lithium monoboride (LiB) (P63/mmc, No. 194), cell parameters taken from IrB; PET-OMat-S (machine-learned potential) (remark: without LO-TO splitting); highest-frequency Γ mode without LO–TO splitting 587 cm⁻¹
CuO (R3m); PBEsol (remark: without LO-TO splitting); highest-frequency Γ mode without LO–TO splitting 446 cm⁻¹ [observed: CuO (monoclinic tenorite, C2/c): highest zone-centre phonon = 633.5 cm⁻¹ (powder, in situ Raman)]
Al2Ga2SbAs3 (Pmm2), -0.75% biaxial strain in the (001) plane; MACE-MPA-0+D3(BJ) (machine-learned potential) (remark: without LO-TO splitting); highest-frequency Γ mode without LO–TO splitting 349 cm⁻¹
Mg4TeSe3 (Pm-3m, No. 221), under biaxial strain of +2% in the (111) plane, other dimensions fixed; r²SCAN (remark: without LO-TO splitting); highest-frequency Γ mode without LO–TO splitting 249 cm⁻¹
B20 AlPt (P213, No. 198), uniaxial [111] strain of +2.4%; PBEsol (remark: without LO-TO splitting); highest-frequency Γ mode without LO–TO splitting 343 cm⁻¹
As4Te3 (R-3m, No. 166); PET-OMAD-S (machine-learned potential) (remark: without LO-TO splitting); highest-frequency Γ mode without LO–TO splitting 210 cm⁻¹
HgMgS2 (R3m, No. 160); PBEsol (remark: without LO-TO splitting); highest-frequency Γ mode without LO–TO splitting 329 cm⁻¹
SnPbGe2 (Pmc21); MACE-MPA-0 (machine-learned potential) (remark: without LO-TO splitting); highest-frequency Γ mode without LO–TO splitting 180 cm⁻¹
CoV3Hf2 (R-3m, No. 166), [11-20] axis strained by +2%, remaining dimensions unchanged; SevenNet-0 (machine-learned potential) (remark: without LO-TO splitting); highest-frequency Γ mode without LO–TO splitting 231 cm⁻¹
In4TeSeS2 (R3m, No. 160); PET-MAD-S 1.6+D3(BJ) (machine-learned potential) (remark: without LO-TO splitting); highest-frequency Γ mode without LO–TO splitting 273 cm⁻¹
WTaSe3Te (P3m1, No. 156); r2SCAN+D3(BJ) (remark: without LO-TO splitting); highest-frequency Γ mode without LO–TO splitting 294 cm⁻¹
Zr5Co (P4/mmm), +1.5% shear strain between [100] and [001]; HSE06 (remark: without LO-TO splitting); highest-frequency Γ mode without LO–TO splitting 213 cm⁻¹